Computed values

r2SCAN meta-GGA gives AlBaGeH [P3m1] a volume per atom of 22 A^3/atom. When it is measured, the volume is 21.32 Å³/atom (300 K, diffraction).
r2SCAN meta-GGA gives InCuSiO4 [I-4] a crystallographic density Dx of 4.65 g/cm^3, a formation energy ΔEcp relative to the most competing phases of 204 meV atom⁻¹, an E_coh of 5.07 eV/atom and an electronic density of states at the Fermi level N(EF) of 0.13 per eV per atom.
r2SCAN+rVV10 gives Sr2NbO4 [I4/mmm] an E_form of -3.1 eV/atom.
r2SCAN meta-GGA predicts that Mg2PdB2 [P63/mmc] has a crystallographic density Dx of 4.77 g/cm^3, a formation energy ΔEcp relative to the most competing phases of 101 meV atom⁻¹, an E_coh of 4.28 eV/atom and an electronic density of states at the Fermi level N(EF) of 0.26 per eV per atom.
r2SCAN with independent particles and HSE06's gap predicts that Ba3Si2O4Te3 [R3m] has an IPA optical dielectric constant of 4.68, a reciprocal dispersive power of 14.8, a polarization anisotropy of the absorption onset of 0.16 eV, a theoretical maximum solar cell efficiency for a film 500 nm thick of 1.1 % and an absorption coefficient at 589 nm of 0.00 per μm.
r2SCAN+rVV10 gives PbTh2Sb [R-3m] a volume per atom of 33 A^3/atom.
r2SCAN meta-GGA gives Cd6Cs2As5 [R3m] a signed spin polarisation of the current (majority +, minority −) of 0.0 %, a minimum directional plasma frequency of 0.24 eV, a maximum directional plasma frequency ωp,max of 1.82 eV, a resistivity × mean free path (ρλ) of 66.1 10⁻¹⁶ Ω m², a resistivity times electron mean free path along the axis where the product is smallest of 44.6 10⁻¹⁶ Ω m² and an RMS Fermi velocity vF,rms of 2.80 10⁵ m/s.
r2SCAN meta-GGA predicts that CoCeSi3 [I4mm] has a net magnetic moment μ of 0.0 Bohr magnetons per atom.
r2SCAN+rVV10 predicts that NdPb2NaS4 [Cmmm] has a min. optical phonon freq. of 51 cm⁻¹, a lowest polar transverse optical phonon frequency ωTO of 51 cm⁻¹ and a width of the range with a negative dielectric constant within the 30–330 cm⁻¹ window of 81 cm⁻¹.
HSE06 hybrid DFT predicts that SrB2S4 [Cc] has a calculated VBM–CBM gap of 3.3 eV.
G₀W₀@r2SCAN predicts that NbTa2N5 [Cmcm] (start: r²SCAN) has a smallest direct quasiparticle gap from G0W0 on top of r2SCAN of 1.89 eV and an offset of the smallest direct gap above the band gap in G0W0 starting from r2SCAN of 0.03 eV.
PBEsol with the coupling to phonons predicts that Sn6YCa [Fm-3m] has a linear specific heat coefficient of 15.57 mJ/(mol K²).
r2SCANh gives Ba2NH [R-3m] a calculated VBM–CBM gap of 1.9 eV.
r2SCAN meta-GGA predicts that α-BiB3O6 [C2] has a shear elastic modulus of 32 GPa and an E-modulus of 79 GPa.
r2SCAN+rVV10 predicts that MgNa2GeS4 [Pc] has a formation energy ΔEcp relative to the most competing phases of 28 meV atom⁻¹.
r2SCAN+D4 predicts that NOF3 [Cc] has a volume per atom of 13 A^3/atom.
rev-vdW-DF2 predicts that Li3H2 [P6_3/mmc] has a volume per atom of 10 A^3/atom.
r2SCAN+D4 gives AlOCl [Pmmn] a crystallographic density Dx of 2.93 g/cm^3 and a formation energy ΔEcp relative to the most competing phases of 6 meV atom⁻¹. In the lab, AlOCl (Pmmn) shows a density of 2.6 g/cm³ (powder, X-ray density, X-ray diffraction).
r2SCAN meta-GGA gives Na2C2O4 [Fddd] a volume per atom of 12 A^3/atom. Experiment gives Na2C2O4 (P21/c) a volume of 11.71 Å³/atom (140 K, diffraction).
r2SCAN meta-GGA gives Rh2ScGe2 [I4/mmm] a maximum phonon frequency ω_max at the Gamma point (no NAC) of 310 cm⁻¹, a min. optical phonon freq. of 117 cm⁻¹ and a vibrational frequency of scandium moving in phase with its own copies of 119 cm⁻¹.
DFT (PBEsol) predicts that SnHf2C MAX phase has a phonon-limited resistivity along the most conductive direction at room temperature of 12.48 μΩ cm, an electrical resistivity anisotropy ratio (max/min) of 1.82, a ρph(77 K) from Ziman's resistivity formula of 2.34 μΩ cm, a phonon-limited (1/ρ)(dρ/dT) at room temperature of 0.381 % per K, a τ_Drude(300 K) of 12.9 fs and a plasma frequency (PBEsol) of 5.08 eV.
phonons alone in PBEsol, at 300 K gives Al2Ga2La [I4/mmm] an electron mean free path at room temperature of 7.6 nm.
r2SCAN meta-GGA gives BeLi2O2 [Pbcn] an E_form of -2.4 eV/atom.
phonons alone in r2SCAN, at 300 K predicts that Be3Ni5H [P4/mmm] has a mean free path of conduction electrons at room temperature with the r2SCAN meta-GGA of 17.2 nm.